DFT results

compound  symmetry  case  functional  volume per atom [Å³/atom]  experiment
AsTaO4  Cmmm  -  PBEsol  12.0  -
CdSnSbBi  No. 25  -  rev-vdW-DF2  28.6  -
Mg5S4Se  No. 8  -  PET-OMat-S (machine-learned potential)  23.8  -
MoVTiN3  No. 156  -  PBEsol  9.2  -
ZnS  P63mc  +1.6% biaxial strain in the (0001) plane  Stillinger-Weber (force field)  20.0  unstrained ZnS (16-layer polytype, P63mc): volume 19.78 Å³/atom (diffraction)
Zn2PI  No. 156  -  PBE+D3(BJ)  25.2  -
hexagonal HfB2  -  [0001] axis strained uniaxially by +1.5%  PET-OMat-S (machine-learned potential)  10.0  unstrained HfB2 (P6/mmm): volume 9.90 Å³/atom (diffraction)
Hg2SSe  No. 156  [0001] axis strained uniaxially by +1%  PBE  29.0  -